Simulation summary

optB88-vdW gives gamma TiAl (biaxial ε∥ = -1.5%, (001) plane) a volume per atom of 15.9 A^3/atom. DFT (PBE) gives C15 LaMg2 [Fd-3m] a volume per atom of 28.3 A^3/atom. As measured, it has a volume of 28.27 Å³/atom (diffraction). DFT (r2SCAN) predicts that Cu has a volume per atom of 11.4 A^3/atom. As measured, it has a volume of 11.83 Å³/atom (diffraction). DFT (PBEsol) predicts that CsCl-type ScRu (biaxial ε∥ = +0.5%, (001) plane) has a volume per atom of 16.0 A^3/atom. Experiment gives unstrained ScRu (Pm-3m) a volume of 16.43 Å³/atom (diffraction). LAK gives ZnTe (at 2 GPa) a volume per atom of 29.1 A^3/atom. In experiments on ZnTe (F-43m) at ambient pressure, the volume is 28.22 Å³/atom (diffraction). LAK gives HfSiC2 [P-4m2] a volume per atom of 13.3 A^3/atom. DFT (PBEsol) predicts that L12 TaCo3 [Pm-3m] has a volume per atom of 11.6 A^3/atom. When TaCo3 (Pm-3m) is measured, the volume is 12.36 Å³/atom (diffraction). PET-OMAD-S (machine-learned potential) gives Na3LiI4 [Pm-3m] a volume per atom of 31.3 A^3/atom. SevenNet-0 (machine-learned potential) predicts that antifluorite Li2S (biaxial ε∥ = -2.4%, (111) plane) has a volume per atom of 15.0 A^3/atom. As measured, unstrained Li2S (Fm-3m) has a volume of 15.62 Å³/atom (diffraction). DFT (r2SCAN) gives C15 YRh2 a volume per atom of 17.6 A^3/atom. Measurements on it find a volume of 17.49 Å³/atom (diffraction). PET-OMat-S (machine-learned potential) predicts that B3NP2 [Imm2] has a volume per atom of 9.7 A^3/atom. optB88-vdW gives CdCN2 [R-3m] a volume per atom of 13.6 A^3/atom. In experiments on it, the volume is 13.10 Å³/atom (diffraction). DFT (PBE) predicts that CsCl-type RuSi [Pm-3m] (-0.75% uniaxial strain along [110]) has a volume per atom of 12.6 A^3/atom. DFT (LDA) gives PbSnTe2 [R-3m] a volume per atom of 31.8 A^3/atom. DFT (LDA) predicts that rock-salt BaSe (at 6 GPa) has a volume per atom of 30.8 A^3/atom. In experiments on BaSe (Fm-3m) at ambient pressure, the volume is 35.94 Å³/atom (diffraction). DFT (PBEsol) predicts that SnGe [F-43m] has a volume per atom of 28.6 A^3/atom. DFT (PBE) predicts that cubic SrF2 [Fm-3m] (biaxial ε∥ = -2.4%, (001) plane) has a volume per atom of 16.5 A^3/atom. Experimentally, unstrained SrF2 (Fm-3m) has a volume of 16.26 Å³/atom (diffraction). DFT (PBEsol) predicts that antiperovskite Sr3NSb [Pm-3m] has a volume per atom of 27.2 A^3/atom. PBE+D3 gives InGaN2 [R3m] a volume per atom of 13.8 A^3/atom. r²SCAN+rVV10 predicts that B20 OsSi has a volume per atom of 13.4 A^3/atom. When it is measured, the volume is 13.22 Å³/atom (diffraction). rSCAN gives antifluorite Na2Se (+3% strain applied along the [001] axis) a volume per atom of 26.4 A^3/atom. In the lab, unstrained Na2Se (Fm-3m) shows a volume of 26.31 Å³/atom (diffraction). MACE-MPA-0+D3(BJ) (machine-learned potential) gives orthorhombic SiS2 [Ibam] (+2.4% biaxial strain in the (100) plane) a volume per atom of 25.0 A^3/atom. In the lab, unstrained SiS2 (Ibam) shows a volume of 24.96 Å³/atom (diffraction). DFT (PBEsol) predicts that MgZn2O3 [I-4m2] (+3% strain applied along the [001] axis) has a volume per atom of 11.9 A^3/atom. PET-OMat-S (machine-learned potential) predicts that CdTe (-1.5% strain applied along the [001] axis) has a volume per atom of 36.3 A^3/atom. In the lab, unstrained CdTe (F-43m) shows a volume of 34.01 Å³/atom (diffraction).